First-principles data

compound  space group  method  result  experiment
FeAl2O4  P1  r²SCAN+U shifted to the HSE06 gap  static refractive index n(0) 1.79; high-frequency dielectric constant 3.21; optical constant n at 589 nm 1.82; Δn (long-wavelength limit) 0.008; birefringence Δn at 589 nm 0.009; Abbe coefficient 48  FeAl2O4 (hercynite, Fd-3m): refractive index = 1.835 (at 589 nm)
RbAg<sub>3</sub>HfSe<sub>4</sub>  P-43m  r²SCAN+rVV10 shifted to the HSE06 gap  static refractive index n(0) 2.24; high-frequency dielectric constant 5.03; optical constant n at 589 nm 2.38; energy at which direct absorption first reaches 1 per micrometre 2.88 eV; computed offset of the absorption onset above the band gap 0.78 eV; energy at which direct absorption first reaches 10 per micrometre 3.92 eV  -
CePmCl<sub>5</sub>  P2<sub>1</sub>/m  r²SCAN+U shifted to the HSE06 gap  static refractive index n(0) 2.15; high-frequency dielectric constant 4.63; optical constant n at 589 nm 1.82; Δn (long-wavelength limit) 0.485; birefringence Δn at 589 nm 0.782; energy at which direct absorption first reaches 1 per micrometre 1.50 eV  -
Ag<sub>3</sub>In(PO<sub>4</sub>)<sub>2</sub>  C2/m  r²SCAN shifted to the HSE06 gap  static refractive index n(0) 1.84; high-frequency dielectric constant 3.40; optical constant n at 589 nm 1.87; Δn (long-wavelength limit) 0.016; birefringence Δn at 589 nm 0.017; Abbe coefficient 40  -
gallium metaphosphate  Cc  r²SCAN shifted to the HSE06 gap  static refractive index n(0) 1.60; high-frequency dielectric constant 2.55; optical constant n at 589 nm 1.61; Δn (long-wavelength limit) 0.017; birefringence Δn at 589 nm 0.017; Abbe coefficient 83  -
beta-K2SO4-type thallium selenate  -  r²SCAN shifted to the HSE06 gap  static refractive index n(0) 1.97; high-frequency dielectric constant 3.89; optical constant n at 589 nm 2.03; Δn (long-wavelength limit) 0.025; birefringence Δn at 589 nm 0.029; Abbe coefficient 25  refractive index = 1.9493 (at 589 nm, least principal value)
Tl<sub>4</sub>Zn<sub>3</sub>F<sub>10</sub>  I4/mmm  r²SCAN shifted to the HSE06 gap  static refractive index n(0) 1.84; high-frequency dielectric constant 3.40; optical constant n at 589 nm 1.88; Δn (long-wavelength limit) 0.003; birefringence Δn at 589 nm 0.004; Abbe coefficient 29  -
cesium hexafluoroplatinate(IV)  Fm-3m  r²SCAN shifted to the HSE06 gap  static refractive index n(0) 1.55; high-frequency dielectric constant 2.41; optical constant n at 589 nm 1.57; Abbe coefficient 59; energy at which direct absorption first reaches 1 per micrometre 7.32 eV; computed offset of the absorption onset above the band gap 2.31 eV  Cs2PtF6 (P-3m1): refractive index = 1.542 (powder, at 589 nm, along c, grain immersion in white light)
C18H15NO5  Cc  r²SCAN+rVV10 shifted to the HSE06 gap  static refractive index n(0) 1.71; high-frequency dielectric constant 2.93; optical constant n at 589 nm 1.75; Δn (long-wavelength limit) 0.202; birefringence Δn at 589 nm 0.227; Abbe coefficient 26  -
AgRuF<sub>5</sub>  C2/c  r²SCAN shifted to the HSE06 gap  static refractive index n(0) 1.82; high-frequency dielectric constant 3.32; optical constant n at 589 nm 1.99; Δn (long-wavelength limit) 0.141; birefringence Δn at 589 nm 0.222; energy at which direct absorption first reaches 1 per micrometre 2.49 eV  -
dysprosium manganite  Pnma  r²SCAN+U shifted to the HSE06 gap  static refractive index n(0) 2.23; high-frequency dielectric constant 4.99; optical constant n at 589 nm 2.38; Δn (long-wavelength limit) 0.131; birefringence Δn at 589 nm 0.216; energy at which direct absorption first reaches 1 per micrometre 2.69 eV  -
TlTiF<sub>4</sub>  C2/c  r²SCAN+U shifted to the HSE06 gap  static refractive index n(0) 1.72; high-frequency dielectric constant 2.96; optical constant n at 589 nm 1.75; Δn (long-wavelength limit) 0.023; birefringence Δn at 589 nm 0.024; Abbe coefficient 35  -
Ca<sub>2</sub>YGaTe<sub>5</sub>  Cmc2<sub>1</sub>  r²SCAN+rVV10 shifted to the HSE06 gap  static refractive index n(0) 2.91; high-frequency dielectric constant 8.44; optical constant n at 589 nm 3.25; Δn (long-wavelength limit) 0.188; birefringence Δn at 589 nm 0.218; energy at which direct absorption first reaches 1 per micrometre 1.44 eV  -
kieserite-type CoSeO₄·H₂O  -  r²SCAN+U shifted to the HSE06 gap  static refractive index n(0) 1.75; high-frequency dielectric constant 3.08; optical constant n at 589 nm 1.78; Δn (long-wavelength limit) 0.072; birefringence Δn at 589 nm 0.076; Abbe coefficient 42  -
Rb<sub>2</sub>LaNb<sub>2</sub>O<sub>7</sub>Cl  P4/mmm  r²SCAN shifted to the HSE06 gap  static refractive index n(0) 1.94; high-frequency dielectric constant 3.74; optical constant n at 589 nm 1.98; Δn (long-wavelength limit) 0.031; birefringence Δn at 589 nm 0.025; Abbe coefficient 29  -
Na2Mg2P3O9N  P213  r²SCAN shifted to the HSE06 gap  static refractive index n(0) 1.59; high-frequency dielectric constant 2.54; optical constant n at 589 nm 1.61; Abbe coefficient 78; energy at which direct absorption first reaches 1 per micrometre 7.87 eV; computed offset of the absorption onset above the band gap 0.79 eV  -